Formula & Space group & Method & Result & experiment \\
\hline
Y4SbTe2Se & P2/m & r2SCAN+rVV10 & calculated E$_{g}$^SOC 0.00 eV & - \\
KV(HPO$_{3}$)$_{2}$ & #36 & r2SCAN+U & total magnetic moment per atom 0.2 μ_B/atom & - \\
MgIr$_{2}$Si & #63 & DFT (r2SCAN) & C44 103 GPa; C55 102 GPa; C66 101 GPa & - \\
Mn5(HAsO4)2(AsO4)2·10H2O & P-1 & r2SCAN+U & hole mass 5° off the a-axis 1.2 mₑ; hole effective mass at 10° from the normal to the ab plane 7.5 mₑ & - \\
BaNbO3 & P63/mmc & DFT (r2SCAN) & average volume per atom 15 Å³/atom & BaNbO3 (Pm-3m): volume 13.18 Å³/atom (diffraction) \\
K2VBr2Cl4 & I4/m & r2SCAN+U+rVV10 & potassium electric field gradient (V$_{zz}$) 0.183 ×10²¹ V/m²; potassium electric field gradient (EFG) asymmetry parameter 0.17; abs(C$_{Q}$) for K 0.267 MHz; position of the highest-frequency peak in the potassium NQR spectrum 0.134 MHz; vanadium electric field gradient (V$_{zz}$) 8.12 ×10²¹ V/m²; vanadium electric field gradient (EFG) asymmetry parameter 0.57 & - \\
PdP$_{3}$O$_{9}$ & #9 & DFT (r2SCAN) & calculated minimum direct band gap 0.94 eV & - \\
Cs2Rb3PuO6 & C2/m & r2SCAN+U & E$_{f}$ -2.0 eV/atom & - \\